When SnHg₂SiAs₄ in I4̄ is calculated with r2SCAN+rVV10, the volume per atom is 26 Å³ per atom.
We ran r²SCAN on SnTi₃N in Pm3̄m and found that its volume per atom is 15 Å³ per atom.
When Sn₂CuPr in Cmcm is calculated with r²SCAN, the volume per atom is 24 Å³ per atom.
When SrTe2 in I4/mcm is calculated with r2SCAN+U+rVV10, the volume per atom is 34 Å³ per atom.
We ran r2SCAN+U on Ti₃CaO₇ in Pnma and found that its volume per atom is 13 Å³ per atom.
We ran PBEsol on AlCoNb in Cmcm and found that its volume per atom is 14 Å³ per atom.
We ran r2SCAN+rVV10 on La₂PbBr₂ in R3̄m and found that its volume per atom is 36 Å³ per atom.
When MgAs₂O₆ in P3̄1m is calculated with r²SCAN, the volume per atom is 10 Å³ per atom.
We ran HSE06 on SnLa₂CaO₆ in R3̄ and found that its volume per atom is 15 Å³ per atom.
We ran r2SCAN+rVV10 on VLaOTe₂ in C2/m and found that its volume per atom is 23 Å³ per atom.
When CuPt₄Fe₃ in P4/mmm is calculated with r²SCAN, the volume per atom is 14 Å³ per atom.
We ran r²SCAN on GeSi₃ in P4̄m2 and found that its volume per atom is 21 Å³ per atom.
We ran r²SCAN on In₂CaC₂ in P3̄m1 and found that its volume per atom is 17 Å³ per atom.
When Na₂SrS₂O₈ in R3̄m is calculated with r²SCAN, the volume per atom is 12 Å³ per atom.
Experiment gives C2H6SeSCl2 (P21) a volume of 13.97 Å³/atom (100 K, diffraction). When C₂H₆SeSCl₂ in P2₁ is calculated with r2SCAN+rVV10, the volume per atom is 14 Å³ per atom.
When AgCdGaTe3 in Cm is calculated with r2SCAN+rVV10, the volume per atom is 32 Å³ per atom.
We ran r²SCAN on Co₄Fe₃Mn in Im3̄m and found that its volume per atom is 12 Å³ per atom.
We ran r²SCAN on Y6Sb5Te in C2/m and found that its volume per atom is 30 Å³ per atom.
In the lab, OsMo3 (Pm-3n) shows a volume of 15.34 Å³/atom (diffraction). When Cr3Si-type OsMo₃ is calculated with r²SCAN, the volume per atom is 15 Å³ per atom.
When Cd2ZnTe2Se in Cmc21 is calculated with HSE06+D3, the volume per atom is 29 Å³ per atom.
When WV2O6 (P42/mnm) is measured, the volume is 10.54 Å³/atom (diffraction). We ran r2SCAN+rVV10 on inverse trirutile WV₂O₆ and found that its volume per atom is 10 Å³ per atom.
We ran r²SCAN on GaV₃N in Cmcm (ISPIN = 1) and found that its volume per atom is 12 Å³ per atom.
Measurements on Ag3AsS3 (R3c) find a volume of 20.85 Å³/atom (63 K, diffraction). When Ag₃AsS₃ (silver orthothioarsenite) in R3c is calculated with r²SCAN, the volume per atom is 22 Å³ per atom.
Measurements on VBa2Si2O8 (P4bm) find a volume of 14.53 Å³/atom (diffraction). When fresnoite-type VBa₂Si₂O₈ is calculated with r2SCAN+U, the volume per atom is 15 Å³ per atom.
When rocksalt barium polonide is calculated with r²SCAN, the volume per atom is 47 Å³ per atom.
Experimentally, Ga2Y (P6/mmm) has a volume of 21.10 Å³/atom (diffraction). We ran r²SCAN on Ga₂Y in P6/mmm and found that its volume per atom is 21 Å³ per atom.
Experiment gives Bi2Te3 (R-3m) a volume of 33.95 Å³/atom (diffraction). We ran r2SCAN+rVV10 on rhombohedral dibismuth tritelluride in R3̄m (ISPIN = 1) and found that its volume per atom is 35 Å³ per atom.
Experimentally, Ba(BrO3)2 (C2/c) has a volume of 17.99 Å³/atom (diffraction). When Ba(BrO₃)₂ (barium bromate) in C2/c is calculated with r2SCAN+rVV10, the volume per atom is 17 Å³ per atom.
Experimentally, CaTe (Fm-3m) has a volume of 31.93 Å³/atom (diffraction). We ran r²SCAN on rocksalt calcium monotelluride and found that its volume per atom is 32 Å³ per atom.
We ran r²SCAN on SnAl₂O₅ in Cmcm and found that its volume per atom is 11 Å³ per atom.
As measured, Nd2Ti2O7 (P21) has a volume of 12.25 Å³/atom (diffraction). When Nd₂Ti₂O₇ (neodymium dititanate) in P2₁ is calculated with r2SCAN+U, the volume per atom is 12 Å³ per atom.
We ran r²SCAN on Sn₃Mg₄Rb in P4/mmm and found that its volume per atom is 29 Å³ per atom.